Calculated properties

Q: What does r2SCAN meta-GGA give for Fe$_{8}$Hg [I4/mmm]?
A: The ρ is 9.318 g/cm^3, the mean NN distance is 2.455 angstrom, the unit-cell edge length a is 8.712 angstrom, the lattice parameter c is 3.040 angstrom and the ⟨d$_{NN}$⟩ (Hg site, 8-fold coordination) is 2.663 angstrom.

Task: estimate the optB88-vdW result for NbPtSi [Imma].
Answer: average DOS within approximately ±0.2 eV of the Fermi level 0.455 states/eV per atom

Q: What does r2SCAN-L give for ThSi2-type YSi2 [I41/amd] (+3.6% biaxial strain in the (001) plane) (remark: doubtful)?
A: The strain-induced change in total energy is 4.578 meV/atom.

Task: estimate the HSE06 hybrid DFT result for PtCuGaIn [F-43m].
Answer: average DOS within approximately ±0.2 eV of the Fermi level 0.203 states/eV per atom, ⟨v$_{F}$⟩ 13.14 10⁵ m/s, elastic constant C$_{11}$ 124.2 GPa, elastic constant C$_{12}$ 129.0 GPa and elastic constant C$_{44}$ 2.72 GPa

Q: What does HSEsol give for Ti3Ru3IrPt2Sn3 [Imm2] (+2.25% uniaxial strain along [100])?
A: The computed electronic band gap is 0.00 eV.

Task: estimate the SevenNet-l3i5 (machine-learned potential) result for La$_{3}$SeO$_{3}$ [R$\bar{3}$].
Answer: lowest zone-center optical phonon frequency (negative if imaginary) 84.78 cm^-1

Q: What does DFT (PBEsol) give for Cd$_{2}$ZnS$_{2}$Te [P3m1]?
A: The polycrystalline shear modulus in the Voigt-Reuss-Hill approximation is 17.45 GPa, the Young's modulus (Voigt–Reuss–Hill average) is 47.29 GPa, the elastic constant C$_{11}$ is 77.77 GPa, the elastic constant C$_{12}$ is 40.12 GPa, the elastic constant C$_{13}$ is 39.06 GPa and the elastic constant C$_{33}$ is 101.4 GPa.

Task: estimate the PET-MAD-S 1.6 (machine-learned potential) result for CdZn$_{3}$Se$_{4}$ [I$\bar{4}$2m].
Answer: compression modulus 57 GPa

Q: What does PBEsol+DMFT give for 3R-Nb$_{2}$CS$_{2}$ (-0.8% uniaxial strain parallel to [11$\bar{2}$0])?
A: The max. long-lived d moment (PM state) is 0.026 Bohr magnetons, the max. instantaneous d moment is 1.660 Bohr magnetons and the quasiparticle mass enhancement is 1.045.

Task: estimate the DFT (PBEsol) result for Mn$_{2}$Pd$_{3}$Au$_{3}$ [Pmmm].
Answer: average DOS within approximately ±0.2 eV of the Fermi level 0.211 states/eV per atom, spin polarisation of the electronic states near the Fermi level 58.87 %, polycrystalline shear modulus in the Voigt-Reuss-Hill approximation 65.14 GPa, Young's modulus (Voigt–Reuss–Hill average) 173.9 GPa, max. atomic spin moment m$_{s}$ 4.084 Bohr magnetons and ν$_{VRH}$ 0.335

Q: What does DFT (PBEsol) give for Sr$_{2}$LiAuO$_{4}$ [P4/mmm]?
A: The formation enthalpy is -1.97 eV/atom.

Q: What does rVV10 give for C4H5BrN2O [P-1] (at 3 GPa)?
A: The computed electronic band gap is 3.27 eV.

Task: estimate the CHGNet 0.3.0 (machine-learned potential) result for TiNiAl$_{6}$ [C2] (uniaxial [100] strain of -2.4%, laterally clamped) (remark: doubtful: it relaxed to a cell whose proportions differ from the given one's by over 8%).
Answer: σ (uniaxial, tension positive) -2.771 GPa

Task: estimate the SCAN+rVV10 result for La$_{2}$CuAu$_{3}$Sb$_{4}$ [P$\bar{4}$m2] (remark: doubtful).
Answer: average DOS within approximately ±0.2 eV of the Fermi level 0.294 states/eV per atom

Task: estimate the DFT (PBEsol) result for Ru$_{2}$CoPt$_{4}$Cu [P4/mmm] (-1.5% biaxial strain parallel to (001)) (remark: doubtful).
Answer: magnetocrystalline anisotropy K per atom (K > 0 for an easy axis) -0.118 meV/atom

Task: estimate the r2SCAN+rVV10 result for TiTaSTe3 [P3m1].
Answer: computed electronic band gap 0.00 eV

Q: What does r2SCAN meta-GGA give for MoNi$_{3}$ [P6$_{3}$/mmc]?
A: The atomic volume is 11.6 Å^3/atom.
When MoNi3 (Pmmn) is measured, the volume is 11.90 Å³/atom (diffraction).

Task: estimate the PET-OMat-S (machine-learned potential) result for HfZr$_{4}$Zn$_{5}$ [P4/mmm].
Answer: formation enthalpy -0.27 eV/atom

Q: What does r2SCAN meta-GGA give for SrMg$_{2}$Au$_{2}$Si$_{2}$ [R$\bar{3}$m]?
A: The formation enthalpy is -0.55 eV/atom.

Task: estimate the rVV10 result for C$_{8}$H$_{6}$Se$_{2}$ [P2$_{1}$/c] (pressurized to 1.5 GPa).
Answer: lowest zone-center optical phonon frequency (negative if imaginary) 40.72 cm^-1

Q: What does SCAN+rVV10 give for YScRh$_{2}$Te$_{2}$ [P$\bar{4}$m2]?
A: The reciprocal of the direction-averaged inverse hole effective mass is 0.160 m₀.

Task: estimate the HSE12s result for Cd$_{8}$SeS$_{3}$Te$_{4}$ [Pm] (pressurized to 1 GPa).
Answer: computed electronic band gap 0.93 eV

Q: What does r2SCAN0 give for alpha-CsReO4 [I41/amd]?
A: The computed electronic band gap is 6.78 eV.

Task: estimate the MACE-MPA-0 (machine-learned potential) result for Ir$_{3}$NiSi$_{2}$ [Ibam].
Answer: atomic volume 14.5 Å^3/atom

Task: estimate the HSE06 hybrid DFT result for LaFe3O4 [Pm-3n].
Answer: computed electronic band gap 0.00 eV

Q: What does PBEsol+DMFT give for SrCuMg2F8 [Cmmm]?
A: The max. long-lived d moment (PM state) is 0.970 Bohr magnetons and the max. instantaneous d moment is 0.986 Bohr magnetons.

Q: What does PET-OMat-S (machine-learned potential) give for CaLaNi$_{2}$Si$_{4}$ [Amm2]?
A: The compression modulus is 99 GPa.

Q: What does AM05 give for SrAg$_{4}$ [I4/mmm] (-0.8% biaxial strain parallel to (100))?
A: The atomic volume is 22.6 Å^3/atom.

Task: estimate the PET-OMat-S (machine-learned potential) result for LaIr$_{2}$AsSi [I4mm].
Answer: polycrystalline shear modulus in the Voigt-Reuss-Hill approximation 74.96 GPa, Young's modulus (Voigt–Reuss–Hill average) 189.0 GPa, elastic constant C$_{11}$ 248.0 GPa, elastic constant C$_{12}$ 102.5 GPa, elastic constant C$_{13}$ 79.84 GPa and elastic constant C$_{33}$ 183.6 GPa

Task: estimate the HSE06 hybrid DFT result for cadmium sulphide [P3m1].
Answer: computed electronic band gap 2.13 eV
Experimentally, CdS (P63mc) has a band gap of 2.58 eV (at 1.3 K).

Task: estimate the rev-vdW-DF2 result for nickel disulfide [P$\bar{3}$m1].
Answer: atomic volume 15.1 Å^3/atom
Experimentally, NiS2 (Pa-3) has a volume of 15.24 Å³/atom (135 K, diffraction).

Q: What does PET-OMat-S+D3(BJ) (machine-learned potential) give for carbon disulphide [Cmce]?
A: The atomic volume is 25.7 Å^3/atom.